Calculated properties

Crystal & Symmetry & Case & Functional & Remark & Result & experiment \\
\hline
tetragonal Au2InNi & I4/mmm & - & PBEsol & - & electronic DOS in a window of about ±0.2 eV centered on the Fermi energy 0.481 states/eV per atom; mean magnitude of the group velocity on the Fermi surface 7.792 10⁵ m/s & - \\
triclinic Ni3Pd3SnSr2 & P1 & - & r2SCAN+rVV10 & - & electronic DOS in a window of about ±0.4 eV centered on the Fermi energy 0.679 states/eV per atom; energy relative to the composition-weighted average of Sr2Pd6Sn and Sr2Ni6Sn in their C2/m forms 15.67 meV atom⁻¹ & - \\
tetragonal Rh4Sn3Sr2Zn & P-4m2 & neutral zinc-on-tin antisite (Zn(Sn)) (4-fold site), 30-atom cell & MGGAC & - & electronic DOS in a window of about ±0.4 eV centered on the Fermi energy 0.425 states/eV per atom & - \\
trigonal S3SeSnZr & P3m1 & tantalum atom occupying a zirconium lattice site (Ta(Zr)) (site 2 of 2), 1 in 6 & vdW-DF-C09 & doubtful: it includes the strain energy of another functional's geometry & ΔE_sub 2.09 eV & - \\
triclinic BaRh2Si9 & P-1 & neutral missing rhodium atom (v(Rh)) (site 2 of 2), 48-atom cell, from the pure elements & PET-OMAD-S (machine-learned potential) & - & E_form 4.42 eV & - \\
Sr2Ag2PBi & P3m1 & neutral Ag-on-Bi antisite, 24-atom cell, from the pure elements & PBEsol & - & E_form 1.50 eV & - \\
C54 titanium digermanide(110) slab & - & 6.5 Å film & HSE06 & - & calculated energy band gap 0.00 eV & bulk TiGe2 (Fddd): band gap 0 eV (metallic, no gap) \\
Hf5ScAu8 & Amm2 & - & HSE06 & doubtful: the average over energy may be far from the value at the Fermi level itself, and can even change the other way & electronic DOS in a window of about ±0.4 eV centered on the Fermi energy 0.413 states/eV per atom & - \\
rhombohedral Ge4S2Se3Sn(11-20) slab & R3m & 5.9 Å film & PBEsol & - & surface energy 0.42 J/m^2 & - \\
Pd2GeO6 & - & F substituting for O (next to 2 Ge and 1 Pd) in a sheet, 1 in 30 & PBEsol & - & ΔE_sub -0.61 eV & - \\
hexagonal BCo4U & P6/mmm & yttrium atom occupying a uranium lattice site (Y(U)) (18-fold site), 1 in 6 & PBEsol & doubtful & lattice parameter along the a axis 4.807 Å; c 6.847 Å; average distance from the dopant site to its 18 nearest neighbors 2.821 Å; relative variation of the volume per atom 0.265 % & - \\
BaHg2 & Imma & (110) surface, 10.8 Å film & r2SCAN & - & electronic DOS in a window of about ±0.2 eV centered on the Fermi energy 0.749 states/eV per atom & - \\
BiSb11Te12 & Pm & close pair & r2SCANh & doubtful: it includes the strain energy of another functional's geometry & E_int of the pair (< 0 for attraction) 0.004 eV & - \\
tetragonal AsNiZn & P4/nmm & neutral zinc-on-nickel antisite (Zn(Ni)), 24-atom cell, from the pure elements & rev-vdW-DF2 & doubtful: it includes the strain energy of another functional's geometry & E_form 1.07 eV & - \\
tetragonal Au2SbY5 & I4/mcm & neutral missing antimony atom (v(Sb)), 32-atom cell & SCAN+rVV10 & - & electronic DOS in a window of about ±0.4 eV centered on the Fermi energy 0.800 states/eV per atom & - \\
tetragonal Ag2MgS4Si & I-42m & gallium atom occupying a silicon lattice site (Ga(Si)), 1 in 4 & rSCAN & doubtful: it includes the strain energy of another functional's geometry & ΔE_sub 0.77 eV & - \\
Pb2SeTe & P4/nmm & (101) surface, 8.4 Å film & HSE06 & - & ionization energy 4.69 eV & - \\
orthorhombic Al2GaRhSc3Sn2(010) slab & Amm2 & 12.0 Å film & SG4 & doubtful: it includes the strain energy of another functional's geometry & surface energy 1.24 J/m^2 & - \\
trigonal CsP2RbZn2(11-20) slab & P-3m1 & 10.2 Å film & HLE16 & - & ionization energy 3.91 eV & - \\
Ge2PtSe2Te2 & - & antimony atom occupying a germanium lattice site (Sb(Ge)) in a sheet, 1 in 10 & PBEsol & doubtful & electron work function 4.82 eV & - \\
monoclinic As2LuP6Te8Y15 & Cm & - & PBEsol & - & electronic DOS in a window of about ±0.4 eV centered on the Fermi energy 0.347 states/eV per atom & - \\
orthorhombic GaOSc2Y & Cmcm & - & r2SCAN & - & V/N 18.1 Å^3/atom & - \\
tetragonal EuKNaNbO5 & P4/nmm & - & MACE-MPA-0+D3(BJ) (machine-learned potential) & - & V/N 15.0 Å^3/atom & - \\
orthorhombic ZnP2 (zinc diphosphide) & Pna2_1 & (010) face, 5.1 Å film & HISS & doubtful: it includes the strain energy of another functional's geometry & surface energy 1.21 J/m^2 & - \\
orthorhombic CdHg3Se5Zn(100) slab & Imm2 & 8.5 Å film & r2SCAN & - & ionization energy 5.63 eV & - \\
monoclinic BiInSb2Se6 & Cm & sheet, 2 layers & r2SCAN+D4 & doubtful & ionization energy 5.37 eV & - \\
FeCo2B & Pnma & (010) surface, 13.0 Å film & PBEsol & - & mean NN distance 2.015 Å; slab thickness between the outermost nuclei 12.05 Å; closest atom–atom distance 1.959 Å & - \\
ilmenite-type zinc metastannate & - & rhodium atom occupying a zinc lattice site (Rh(Zn)), 1 in 8 & LDA & doubtful: a missing or small moment may come from starting with too little spin, or none & calculated largest energy gap near the Fermi level 1.024 eV; calculated E_LUMO − E_HOMO 0.000 eV & undoped ZnSnO3 (R-3): optical gap 3.7 eV (at an unstated temperature, by optical absorption) \\
LaBiO2Se & P21/m & (110) surface, 10.3 Å film & SevenNet-l3i5 (machine-learned potential) & - & surface energy 0.45 J/m^2 & - \\
hcp tin(11-20) slab & P6_3/mmc & 10.1 Å film & PBEsol & doubtful & electronic DOS in a window of about ±0.2 eV centered on the Fermi energy 0.586 states/eV per atom & - \\
Ba2CuAuAs2 & C2/m & - & r2SCAN & - & formation energy -1.00 eV per atom & - \\
monoclinic Bi3S2SbSe2Te2 & Pm & - & HSE06+D3 & - & energy relative to the composition-weighted average of Sb2SSeTe and Bi2SSeTe in their Pm forms -0.193 meV atom⁻¹ & - \\